Sc₃SiS₂ (Immm) was studied in HSE06, where its density of states within about 0.2 eV of the Fermi energy equals 0.234 states/eV per atom.

Within r²SCAN, Ge₇Si (Cm) is found to have a shortest Si–X distance (X in the first shell) of 2.402 Å and a distance from Si to its farthest first-shell neighbor of 2.419 Å.

GaAlIn₂ScN₅ (Cm) was studied in HSE06, where its mean atomic volume equals 13.3 Å^3/atom.

Within HSE06, Ni₂IrSi₄ (R-3m) is found to have a mean atomic volume of 13.4 Å^3/atom.

β-gallium monoselenide (-0.5% uniaxial deformation along [0001]) was studied in LDA, where its strong-absorption onset (α = 10 μm⁻¹) equals 2.641 eV, its reflectivity at 589 nm equals 29.28 %, its 589 nm refractive index equals 3.353, its imaginary refractive index (589 nm) equals 0.134, its 193 nm refractive index equals 2.163 and its imaginary refractive index (193 nm) equals 2.294. In the lab, unstrained GaSe (phase not stated) shows a refractive index of 2.94 (at 589 nm).

Within HSE06+D3, C₁₈H₁₀Cl₂ (P-1) (at p = 3 GPa) is found to have a calculated band gap of 1.57 eV.

Within PBEsol, Co2AlSi (Fm-3m) (spins ferromagnetic) is found to have a mean atomic volume of 10.7 Å^3/atom.

Within r²SCAN, tricopper phosphide (Cu₃P) (Pm-3m) is found to have a mean atomic volume of 20.4 Å^3/atom. As measured, Cu3P (P63cm) has a volume of 12.61 Å³/atom (diffraction).

Within r²SCAN, Ga₂Ir₃Zr (P4/mmm) (at p = 5 GPa) (remark: doubtful) is found to have a C11 of 402.4 GPa and a C12 of 158.7 GPa.

Al₃Ga₅As₈ (R3m) (-0.5% uniaxial deformation along [11-20]) was studied in PET-MAD-S 1.6 (machine-learned potential), where its E(ε) − E(0) equals 0.194 meV/atom and its uniaxial stress (tension positive) equals -0.540 GPa.

Within LDA, Ga₅P₂AsSb₂ (I-4m2) ((001) plane strained biaxially by -2%) is found to have a calculated band gap of 0.27 eV.

C₁₆H₈Br₂As₂O₂ (P2₁/c) was studied in HSE06+D3 (remark: doubtful: the cells may differ in a second way, such as a distortion that only some of them made, so their differences needn't come from the stated change), where its mean radius of the first coordination shell around the arsenic site equals 1.883 Å.

Within HSE06, Mg4La4Li3CdIn4 (P-43m) is found to have a calculated band gap of 0.00 eV.

magnesium zirconium trioxide (MgZrO₃) (P4mm) was studied in r2SCAN+D3(BJ), where its volumetric mass density equals 3.894 g cm⁻³, its average distance from each atom to its closest neighbor equals 2.009 Å, its unit-cell edge length a equals 3.926 Å, its lattice constant c equals 4.523 Å and its average distance from the Zr site to its 5 nearest neighbors equals 2.030 Å.

Mg₄CsPAs₂ (P4/mmm) was studied in AM05, where its lowest ω_opt(Γ) (< 0 if imaginary) equals 44.39 cm⁻¹.

Os₂PO₅ (I4₁/amd) was studied in r²SCAN (remark: doubtful: two programs disagree under PBEsol), where its lattice constant c equals 12.77 Å.

Within r2SCAN+D3(BJ), C₆H₁₆O₁₄ (P-1) (-1.5% (001) biaxial strain, out-of-plane dimension fixed) is found to have a directional harmonic mean hole mass ⟨1/mh*⟩⁻¹ of 1.757 mₑ and an average in-plane stress (σxx + σyy)/2 (tensile > 0) of -1.336 GPa.

Within PET-OMAD-S (machine-learned potential), Zr₃Si₂GeN₈ (Cm) (at p = 10 GPa) is found to have a mean atomic volume of 10.4 Å^3/atom.

Within LDA, GaIn₂P₃ (P-4m2) (remark: doubtful: it includes the strain energy of another functional's geometry) is found to have a ΔHf of -0.25 eV/atom.

Within PBEsol, Y2Fe2In (Cmmm) (-1.6% biaxial strain in the (010) plane) is found to have a mean atomic volume of 19.7 Å^3/atom.

Within LDA, MgSn2Zn3O6 (P4mm) is found to have a mean atomic volume of 14.2 Å^3/atom.

LaOs2Zn2C (P4/mmm) was studied in HSE06, where its C33 equals 240.4 GPa, its C44 equals 85.35 GPa, its VRH Poisson's ratio equals 0.259, its longitudinal sound velocity vl (polycrystalline) equals 5.167 km/s, its isotropic aggregate VS equals 2.949 km/s and its elastic Debye temperature θD equals 388.0 K.

Mo₂SnSe₂Te₄ (P3m1) was studied in rVV10, where its mean atomic volume equals 27.3 Å^3/atom.

Ni₃PdTi₂HfP₄ (Pm) (at p = 6 GPa) was studied in r²SCAN, where its calculated band gap equals 0.00 eV.